Simulation summary

ordered InSe0.5S0.5, nanosheet by DFT (PBE) (remark: without LO-TO splitting) → maximum zone-center phonon frequency (no LO-TO splitting) 261 cm^-1
Ag5NiSn2 in Pmm2 by DFT-LDA (remark: without LO-TO splitting) → maximum zone-center phonon frequency (no LO-TO splitting) 187 cm^-1
1T-S2Ta, +0.5% uniaxial deformation along [1-100] by DFT-LDA (remark: without LO-TO splitting) → maximum zone-center phonon frequency (no LO-TO splitting) 382 cm^-1; vs experimental value: unstrained S2Ta (2H, P63/mmc): highest zone-centre phonon = 404 cm⁻¹ (single crystal, 300 K, Raman spectroscopy)
γ-HZr in P4_2/mmc, no. 131, at 3 gigapascals by DFT-LDA (remark: without LO-TO splitting) → maximum zone-center phonon frequency (no LO-TO splitting) 1415 cm^-1
ordered In0.5Al0.5P0.5As0.5 in R3m, no. 160 by PET-OMat-S (machine-learned potential) (remark: without LO-TO splitting) → maximum zone-center phonon frequency (no LO-TO splitting) 362 cm^-1
LaO3Sc in P2_1/m, no. 11 by MACE-MPA-0 (machine-learned potential) (remark: without LO-TO splitting) → maximum zone-center phonon frequency (no LO-TO splitting) 581 cm^-1
HfO2 in P4_2/mnm, no. 136, constrained to the TiO2 lattice by DFT (PBEsol) (remark: without LO-TO splitting) → maximum zone-center phonon frequency (no LO-TO splitting) 1023 cm^-1; vs experimental value: unstrained HfO2 (monoclinic, P21/c): highest zone-centre phonon = 774 cm⁻¹ (highest Raman-active mode, Raman spectroscopy)
ordered CuIn0.5Ga0.5O2 in P2/m, no. 10, -3% uniaxial deformation along [100] by DFT-LDA (remark: without LO-TO splitting) → maximum zone-center phonon frequency (no LO-TO splitting) 709 cm^-1